CuPt-ordered InGaSb2 [R3m], -0.8% biaxial strain in the (0001) plane / PBE+D3(BJ) (remark: without LO-TO splitting) / highest-frequency Γ mode without LO–TO splitting 214 cm^-1
Ti$_3$VO$_6$ [Pm], -2% axial strain in the [010] direction / PBEsol / net magnetic moment μ 0.00 μB/atom
TaNbSe8 [P422] / LDA / volume 22.1 Å^3/atom
corundum-type diindium trioxide, +1.2% isotropic strain within the (0001) plane / PBE / lowest Γ-point phonon frequency excluding acoustic modes (imaginary reported as negative) 115.8 cm^-1
CaLaAl2O6 [Fm-3m] / MACE-MPA-0 (machine-learned potential) / Voigt–Reuss–Hill shear modulus 74.06 GPa / VRH Young's modulus 195.2 GPa / C$_{11}$ 272.3 GPa / C$_{12}$ 131.7 GPa / C$_{44}$ 76.66 GPa / Poisson's ratio (Voigt–Reuss–Hill average) 0.318
rock-salt hafnium(III) nitride / PBE / volume 11.8 Å^3/atom [experimental value: volume = 11.53 Å³/atom (diffraction)]
ReO3-type tungstia / PET-OMAD-S (machine-learned potential) / volume 13.8 Å^3/atom [experimental value: WO3 (P21/c): volume = 13.22 Å³/atom (diffraction)]
SnGe [P63mc], +1.2% uniaxial strain along [0001] / MACE-MPA-0 (machine-learned potential) / lowest Γ-point phonon frequency excluding acoustic modes (imaginary reported as negative) 47.56 cm^-1
cubic SrZrO3 [Pm-3m], at 3 GPa / rigid-ion Morse (force field) / lowest Γ-point phonon frequency excluding acoustic modes (imaginary reported as negative) 98.89 cm^-1
HfPbCSn [P3m1] / SevenNet-0 (machine-learned potential) (remark: without LO-TO splitting) / highest-frequency Γ mode without LO–TO splitting 695 cm^-1
GaB$_3$SbAs$_3$ [R3m], in the GaB$_3$SbP$_3$ lattice / PBEsol / average nearest-neighbor distance 2.097 Å / average As-site bond length (4 nearest neighbors) 2.112 Å
Li16Ta2N8O [R-3], -1.5% biaxial strain in the (0001) plane / PBE / relative change in the (0001) interplanar spacing 1.415 %